Calculated properties

Compound & Space group & System & Method & Result & experiment \\
\hline
Sr2ZrSnO6 & P4/mmm & - & WC & calculated lowest direct band-gap energy E$_{dir}$ 2.643 eV & - \\
orthorhombic ordered Hf$_{0.5}$Ti$_{0.5}$Se$_{2}$ & Cmmm & - & PET-OMat-S (machine-learned potential) & wavenumber of the lowest-lying optical phonon at the Brillouin zone centre (negative if imaginary) -54.89 1/cm & - \\
tetragonal NiPtCoFe & P4mm & - & DFT-PBE & unit-cell edge length a 2.889 angstrom; c lattice constant 5.989 angstrom; density 12.24 g/cm3; average nearest-neighbor distance 2.480 angstrom & - \\
zinc-blende GaAs & F-43m & -3% uniaxial strain along [001] & MACE-MPA-0 (machine-learned potential) & total energy per atom referenced to zero strain 3.987 meV per atom; applied uniaxial stress (σ > 0 for tension) -1.757 GPa & - \\
orthorhombic Bi$_{3}$Cu$_{9}$Mn$_{2}$ & Amm2 & - & DFT-PBE & V/N 16.5 Å³ per atom & - \\
rock-salt PbTe & Fm$\bar{3}$m & -1.2% [001] uniaxial strain & DFT-r2SCAN & total energy per atom referenced to zero strain 1.989 meV per atom; applied uniaxial stress (σ > 0 for tension) -1.526 GPa & - \\
trigonal ordered Hg$_{0.5}$Zn$_{0.5}$Se & P3m1 & - & DFT-HSE06 & calculated lowest direct band-gap energy E$_{dir}$ 0.682 eV & - \\
orthorhombic PbSi$_{3}$C$_{2}$Ge$_{2}$ & Cmm2 & -1% [001] uniaxial strain & DFT-PBE & V/N 17.3 Å³ per atom & - \\
trigonal Al$_{2}$CaSi$_{2}$ & P$\bar{3}$m1 & (0001)-plane biaxial strain: +3% & PBEsol+D3 & V/N 21.1 Å³ per atom & unstrained Al2CaSi2 (P-3m1): volume = 21.11 Å³/atom (diffraction) \\
tetragonal NbTiSi$_{2}$ & P4/mmm & - & DFT-PBEsol & average DOS within approximately ±0.2 eV of the Fermi level 0.634 states/eV per atom; average v$_{F}$ 3.736 10⁵ m/s & - \\
ordered MoS$_{1.5}$Se$_{0.5}$ & - & sheet & DFT-PBE & effective mass of electrons 0.50 m0 & - \\
Si2SeCTe5 & P3m1 & at 2 GPa & rev-vdW-DF2 & relative volume variation -4.219 % & - \\